Calculated properties

HSE06+BSE run on Be3Zn3S5Se in P3m1 finished: real part of the complex refractive index at 589 nm with excitonic effects = 2.513
HSE06+BSE run on BeZnSe2 in P-4m2, +1% uniaxial strain along [001] finished: real part of the complex refractive index at 589 nm with excitonic effects = 2.736
HSE06+BSE run on AlN in Fm-3m, -0.8% uniaxial strain along [111] finished: real part of the complex refractive index at 589 nm with excitonic effects = 2.353; vs expt.: unstrained AlN (P63mc): refractive index 2.1
G0W0+BSE run on MgO in Pm-3m finished: real part of the complex refractive index at 589 nm with excitonic effects = 1.918; vs expt.: MgO (Fm-3m): refractive index 1.74 (mean index)
HSE06+BSE run on RbLaO2 in R3m, on the lattice of CsLaO2 finished: real part of the complex refractive index at 589 nm with excitonic effects = 2.011
HSE06+BSE run on Sr3BaO4 in Pm-3m finished: real part of the complex refractive index at 589 nm with excitonic effects = 2.013
HSE06+BSE run on MgZn2O3 in P31m finished: real part of the complex refractive index at 589 nm with excitonic effects = 2.060
G0W0+BSE run on GaAlN2 in P-4m2 finished: real part of the complex refractive index at 589 nm with excitonic effects = 2.287
HSE06+BSE run on Mg2GeSiN4 in I-4 finished: real part of the complex refractive index at 589 nm with excitonic effects = 2.242
G0W0+BSE run on BaSiP2O8 in C2/m, at 1.5 GPa finished: real part of the complex refractive index at 589 nm with excitonic effects = 1.684
HSE06+BSE run on Ruddlesden-Popper Ba2ZrO4 in I4/mmm finished: real part of the complex refractive index at 589 nm with excitonic effects = 2.167
G0W0+BSE run on α-LiFeO2-type LiInO2 finished: real part of the complex refractive index at 589 nm with excitonic effects = 2.083
HSE06+BSE run on CaAl2O4 in P21/m, +1.2% uniaxial strain along [100] finished: real part of the complex refractive index at 589 nm with excitonic effects = 1.846; vs expt.: unstrained CaAl2O4 (P21/c): refractive index 1.643 (at 589 nm, single value)
HSE06+BSE run on La2HfO5 in Cmcm finished: real part of the complex refractive index at 589 nm with excitonic effects = 2.008
HSE06+BSE run on alpha-Ga2O3 in R-3c, +4.5% uniaxial strain along [1-100] finished: real part of the complex refractive index at 589 nm with excitonic effects = 2.031; vs expt.: Ga2O3 (R-3c): refractive index 2.01 (film, 269 nm, at 633 nm, spectroscopic ellipsometry)
HSE06+BSE run on LaPbSbO6 in P312, +2% biaxial strain in the (11-20) plane, other dimensions held finished: real part of the complex refractive index at 589 nm with excitonic effects = 2.125
G0W0+BSE run on HfSn3O8 in I-42m finished: real part of the complex refractive index at 589 nm with excitonic effects = 2.223
HSE06+BSE run on KZrSbO5 in C2/c finished: real part of the complex refractive index at 589 nm with excitonic effects = 1.987
HSE06+BSE run on Ba2BiTaO6 in C2/m, +2% uniaxial strain along [001], other dimensions held finished: real part of the complex refractive index at 589 nm with excitonic effects = 2.467
G0W0+BSE run on Li2YScSeS3 in Pm finished: real part of the complex refractive index at 589 nm with excitonic effects = 2.616
HSE06+BSE run on BiTaO4 in C2/c finished: real part of the complex refractive index at 589 nm with excitonic effects = 2.597
HSE06+BSE run on BaAl2O4 in P6322, +3% uniaxial strain along [0001], other dimensions held finished: real part of the complex refractive index at 589 nm with excitonic effects = 1.790; vs expt.: unstrained BaAl2O4 (P63): refractive index 1.683 (at 589 nm)
HSE06+BSE run on MgZnS2 in P3m1 finished: real part of the complex refractive index at 589 nm with excitonic effects = 2.398
G0W0+BSE run on Si3GeO8 in Pmmm finished: real part of the complex refractive index at 589 nm with excitonic effects = 1.782
G0W0+BSE run on Ba3Y4O9 in R3 finished: real part of the complex refractive index at 589 nm with excitonic effects = 2.102
HSE06+BSE run on CdIn2HfO6 in R3 finished: real part of the complex refractive index at 589 nm with excitonic effects = 2.155
G0W0+BSE run on ZnY2GeO6 in R-3 finished: real part of the complex refractive index at 589 nm with excitonic effects = 2.037
HSE06+BSE run on CaSnO3 in Cmcm finished: real part of the complex refractive index at 589 nm with excitonic effects = 2.039
HSE06+BSE run on 3C-SiC in F-43m, +3% biaxial strain in the (111) plane finished: real part of the complex refractive index at 589 nm with excitonic effects = 2.804; vs expt.: unstrained SiC (cubic, F-43m): refractive index 2.65 (at 589 nm)
HSE06+BSE run on Mg3ZnO4 in C2/m, -0.75% biaxial strain in the (100) plane finished: real part of the complex refractive index at 589 nm with excitonic effects = 1.901
G0W0+BSE run on La2SSeH2 in P-3m1, on the lattice of Y2SSeH2 finished: real part of the complex refractive index at 589 nm with excitonic effects = 2.830
HSE06+BSE run on spinel ZnGa2O4 in Fd-3m finished: real part of the complex refractive index at 589 nm with excitonic effects = 1.965; vs expt.: refractive index 1.936 (spinel, single crystal, at 800 nm, ellipsometry)